DFT results

With r²SCAN, we obtain for a (111)-oriented surface of VMo₅B₄ (P4/m) a workfunction of 4.7 eV. Calculations on columbite-type CdTa₂O₆ with HSE06 yield a ΔE_f of -2.6 eV/atom. Calculations on HfMoTc (Cmcm) with r2SCAN+rVV10 yield a K_0 of 223 GPa. Calculations on Zn₂GeSiP₄ (I4̄) (carriers: electrons) with HSE06 with spin-orbit coupling where it matters, at 300 K yield a density of states effective mass for electrons m_de with the HSE06 hybrid functional of 0.69 m_0. With r²SCAN, we obtain for CaCuAs₂ (Pnma) a net magnetic moment μ of 0.0 μB/atom. Calculations on LaNi₃Rh₂ (Cmmm) with r²SCAN yield a r2SCAN resistivity of a square wire of width 8 nm at 300 K, including any spin-orbit correction of 31.5 μΩ-cm, a Drude transport lifetime τ_tr at T = 300 K of 10.5 fs, a Ziman resistivity ρ_e-ph at T = 77 K (r²SCAN plus SOC correction, if any) of 4.17 μΩ-cm, an intraband plasma energy at the r2SCAN level of 4.29 eV, a phonon-limited TCR at 300 K (r2SCAN, including any SOC correction) of 0.360 % per K and a r2SCAN electrical resistivity anisotropy ratio (max/min, including any SOC correction) of 1.12. Calculations on CdGaSbS (Pmn21) (temperature: 300, bands: hse06, carriers: holes, doping: 19) with r2SCAN's bands fitted to HSE06's (with spin-orbit coupling) yield a HSE06 band gap of the underlying bands, including spin–orbit coupling of 0.98 eV. Calculations on InMoO₃ (P1̄) (temperature: 300) with r²SCAN (remark: without scattering by spins) yield a lattice thermal conductivity along the most conductive direction at 300 K (BTE, r2SCAN) of 4.00 W m⁻¹ K⁻¹, a mean κ_lat at 300 K with no phonon–isotope scattering (r2SCAN phonon BTE) of 3.38 W m⁻¹ K⁻¹, a lattice thermal conductivity along the a axis at 300 K from the Boltzmann transport equation with r2SCAN of 3.29 W m⁻¹ K⁻¹, a r2SCAN lattice thermal conductivity κ_L in the b direction at 300 K from the phonon Boltzmann equation of 2.60 W m⁻¹ K⁻¹ and a lattice thermal conductivity along [001] at 300 K obtained by solving the BTE with r2SCAN force constants of 3.59 W m⁻¹ K⁻¹. With r²SCAN, we obtain for a (101̄6)-oriented surface of ZnTi₆N₄ (P6₃/mmc) a surface energy γ of 2.1 J/m². Calculations on Ag₂SiO₃ (P2₁2₁2₁) with Boltzmann equation in r2SCAN yield a relative coherence contribution to the lattice thermal conductivity at 300 K (BTE, r2SCAN) of 29.55 %, a κ_L,max/κ_L,min at 300 K (r2SCAN, BTE) of 1.85, a lattice contribution to the thermal conductivity along the least conducting axis at 300 K, calculated by solving the BTE with the r²SCAN functional of 1.07 W m⁻¹ K⁻¹, a mean relative phonon linewidth at 300 K (r2SCAN) of 4.4 % and an average lattice thermal conductivity at 300 K (r2SCAN) of 1.48 W m⁻¹ K⁻¹. With r²SCAN, we obtain for Sc₄IrIn₃ (Im3̄m) a volumetric mass density of 7.26 g cm⁻³, a formation energy ΔE_cp relative to the most competing phases of 90 meV/atom and a DOS at the Fermi level of 0.19 per eV per atom. Calculations on Tb5AsSe5 (C2/m) with r2SCAN+rVV10 (remark: 4f levels left out) yield a computed band gap of 0.0 eV. With r²SCAN, we obtain for SrLaCd (I4/mmm) a volumetric mass density of 4.97 g cm⁻³, a formation energy ΔE_cp relative to the most competing phases of 67 meV/atom, an atomisation energy per atom of 2.45 eV/atom and a DOS at the Fermi level of 0.90 per eV per atom. Calculations on beta-Gd₂Mo₃O₁₂ (P4̄2₁m) with HSE06, on the structure from r2SCAN, of the electrons alone, at long wavelengths yield a birefringence of 0.046 and an index of refraction (n) of 1.770. Measurements on Gd2Mo3O12 (orthorhombic, Pba2) find a refractive index of 1.8545 (single crystal, at 532.1 nm, least principal value). Calculations on a (101̄0)-oriented surface of LiAcBi (P6̄m2) with PBEsol yield a surface energy γ of 0.7 J/m². With r²SCAN, we obtain for Ca₃BN₃ (P4/mmm) an electronic part of the relative permittivity (ε_el) of 4.89, a wavenumber of the lowest optical phonon at the Γ point of 109 cm^-1, a highest zone-centre vibrational frequency including the LO shift of 1774 cm^-1, a lowest IR-active phonon frequency of 177 cm^-1 and a Δn(0) of 0.182. Calculations on NaMn₂Ge₂ (I4/mmm) with r²SCAN yield a ΔE_f of -0.2 eV/atom. With r2SCAN+rVV10, we obtain for the (010) surface of BaB2S4 (Cc) a surface energy γ of 0.3 J/m². With r²SCAN, we obtain for ScAl₂B₆ (P6/mmm) a net magnetic moment μ of 0.0 μB/atom. Calculations on Mn₃FeS₆ (P1) with r²SCAN yield a mean atomic volume of 19 Å³/atom. With r2SCAN, with independent particles, we obtain for β-MoGe₂ (I4/mmm) a film extinction coefficient at 365 nm of 3.62 and an index of refraction of the film at 365 nm of 3.58. With perturbation theory (r2SCAN), we obtain for LiBC (P63/mmc) a high-frequency dielectric constant used as input to AMSET of 10.2. With r2SCAN, harmonic, we obtain for LiGaGe-type LiZnSb (element: Li) a lowest optical phonon frequency ω_opt(Γ) in r2SCAN (< 0 if imaginary) of 66 cm^-1, a max. phonon frequency at q = 0 (r2SCAN, without NAC) of 262 cm^-1, an ω_min at cell-doubling q-points (r2SCAN, negative if imaginary) of 24 cm^-1, a softest unstable phonon frequency calculated with the r2SCAN functional (negative, or 0 if there is none) of 0 cm^-1, a highest lattice vibrational frequency from the r2SCAN meta-GGA of 281 cm^-1 and a ⟨ω_ph⟩ (r2SCAN) of 151 cm^-1. Calculations on Tm3InO (Pm-3m) with r2SCAN+rVV10 yield a volumetric mass density of 10.57 g cm⁻³, a formation energy ΔE_cp relative to the most competing phases of 23 meV/atom and a DOS at the Fermi level of 0.56 per eV per atom. Calculations on SrWN₃ (P1) with r2SCAN, averaged at 300 K, over all directions yield a ⟨m_h*⟩ of 1.75 m_0. Calculations on BaMg₅Sb₄ (P3̄m1) with r2SCAN+rVV10 yield a modulus of rigidity of 20 GPa and a modulus of elasticity of 53 GPa. With r2SCANh, we obtain for Rb₂VO₃ (Cmce) a ΔE_f of -2.3 eV/atom. Calculations on CoAs2 (P21/c) with r2SCAN+rVV10 yield a lattice thermal conductivity along the a axis at 300 K from the Boltzmann transport equation with r2SCAN of 28.71 W m⁻¹ K⁻¹, a r2SCAN lattice thermal conductivity κ_L in the b direction at 300 K from the phonon Boltzmann equation of 33.26 W m⁻¹ K⁻¹, a lattice thermal conductivity along [001] at 300 K obtained by solving the BTE with r2SCAN force constants of 31.43 W m⁻¹ K⁻¹, a mean free path above which phonons carry half of the heat at 300 K (Boltzmann transport, r²SCAN) of 71.4 nm, a mean κ_lat at 300 K with no phonon–isotope scattering (r2SCAN phonon BTE) of 29.74 W m⁻¹ K⁻¹ and a 4-phonon to total scattering rate ratio for heat-carrying modes (phonon BTE, r2SCAN, 300 K) of 4.7 %. In experiments on CoAs2 (P21/c), the thermal conductivity is 11.7 W/(m K) (polycrystal, 300 K, total thermal conductivity). Calculations on Ba₃LaTl₄ (P4/mmm) with r²SCAN yield a modulus of rigidity of 17 GPa and a modulus of elasticity of 42 GPa. With r²SCAN, we obtain for Ca₃Pr₃Si₄ (Amm2) a ΔE_f of -0.7 eV/atom. Calculations on Sr₂TeBr₂ (R3̄m) with HSE06 yield a computed minimum direct band gap of 4.03 eV. Calculations on TiCl₂F (Immm) with r2SCAN+U+rVV10 yield a K_0 of 33 GPa.